Task: estimate the r²SCAN result for AgAlTe2 (space group I-42d) (+1.6% biaxial strain in the (110) plane) (remark: without LO-TO splitting).
Answer: top zone-centre optical mode 309 1/cm

Task: estimate the SOGGA result for Pb2SeTe (space group P4/nmm) (+2.4% biaxial strain in the (001) plane, other dimensions held) (remark: without LO-TO splitting).
Answer: top zone-centre optical mode 125 1/cm

Q: What does LDA give for SrBa₂O₃ (space group P-3m1, no. 164) (remark: without LO-TO splitting)?
A: The top zone-centre optical mode is 420 1/cm.

Q: What does r²SCAN give for wurtzite indium phosphide (space group P6₃mc, no. 186) ([11-20] axis strained uniaxially by -0.8%) (remark: without LO-TO splitting)?
A: The top zone-centre optical mode is 333 1/cm.
As measured, unstrained InP (zinc blende (B3), F-43m) has a highest zone-centre phonon of 306.9 cm⁻¹ (confocal micro-Raman).

Task: estimate the r²SCAN result for GaV₄Ge (space group P4/mmm, no. 123) ((001) plane strained biaxially by +2%) (remark: without LO-TO splitting).
Answer: top zone-centre optical mode 326 1/cm

Q: What does PBEsol give for ZrSc₂N₃ (space group Immm, no. 71) (remark: without LO-TO splitting)?
A: The top zone-centre optical mode is 555 1/cm.

Q: What does SG4 give for Cr₂V (space group Fd-3m, no. 227) (remark: without LO-TO splitting)?
A: The top zone-centre optical mode is 480 1/cm.

Task: estimate the CHGNet 0.3.0 (machine-learned potential) result for SrPt5 (space group P6/mmm) (-1.2% biaxial strain in the (10-10) plane) (remark: without LO-TO splitting).
Answer: top zone-centre optical mode 182 1/cm

Q: What does r²SCAN give for ZrScSi₂P₂ (space group P4mm, no. 99) (remark: without LO-TO splitting)?
A: The top zone-centre optical mode is 334 1/cm.

Task: estimate the PBEsol result for Al₂CuNiPt₂Ti₂ (space group P-4m2, no. 115) ([001] axis strained uniaxially by -3%) (remark: without LO-TO splitting).
Answer: top zone-centre optical mode 351 1/cm

Q: What does r2SCAN+D3(BJ) give for NaH2I (space group P21/m) (remark: without LO-TO splitting)?
A: The top zone-centre optical mode is 4374 1/cm.

Q: What does MACE-MPA-0 (machine-learned potential) give for GdCuO2 (space group P63/mmc) (-1% biaxial strain in the (0001) plane) (remark: without LO-TO splitting)?
A: The top zone-centre optical mode is 694 1/cm.

Q: What does PBEsol give for HgCd₂Be₂Se₅ (space group R3m, no. 160) (remark: without LO-TO splitting)?
A: The top zone-centre optical mode is 544 1/cm.

Task: estimate the AM05 result for CuCd (space group P4/mmm, no. 123) (remark: without LO-TO splitting).
Answer: top zone-centre optical mode 172 1/cm

Q: What does PET-MAD-S 1.6 (machine-learned potential) give for NbScS₄ (space group P2/c, no. 13) (remark: without LO-TO splitting)?
A: The top zone-centre optical mode is 444 1/cm.

Q: What does vdW-DF2 give for RhPd₃ (space group Pm-3m, no. 221) (remark: without LO-TO splitting)?
A: The top zone-centre optical mode is 188 1/cm.

Task: estimate the rVV10 result for GeC₂N₂S₂ (space group P-1, no. 2) (remark: without LO-TO splitting).
Answer: top zone-centre optical mode 2038 1/cm

Q: What does SevenNet-0 (machine-learned potential) give for VNbN₂ (space group Pmc2₁, no. 26) (remark: without LO-TO splitting)?
A: The top zone-centre optical mode is 523 1/cm.

Q: What does MACE-MPA-0 (machine-learned potential) give for Al₂In (space group R-3m, no. 166) (remark: without LO-TO splitting)?
A: The top zone-centre optical mode is 219 1/cm.

Task: estimate the PET-MAD-S 1.6 (machine-learned potential) result for Nb3WCN2 (space group Imm2) (remark: without LO-TO splitting).
Answer: top zone-centre optical mode 712 1/cm

Task: estimate the r²SCAN result for PdV₂BaO₈ (space group P-3, no. 147) ((11-20) plane strained biaxially by -1%) (remark: without LO-TO splitting).
Answer: top zone-centre optical mode 947 1/cm

Task: estimate the r²SCAN result for GaGeO3 (space group P-31m) (-2.4% uniaxial strain along [11-20]) (remark: without LO-TO splitting).
Answer: top zone-centre optical mode 810 1/cm

Q: What does optPBE-vdW give for MoWSe₄ (space group Cm, no. 8) (under 4 GPa pressure) (remark: without LO-TO splitting)?
A: The top zone-centre optical mode is 330 1/cm.

Q: What does LDA give for RuAuZn2 (space group P4/mmm) (remark: without LO-TO splitting)?
A: The top zone-centre optical mode is 247 1/cm.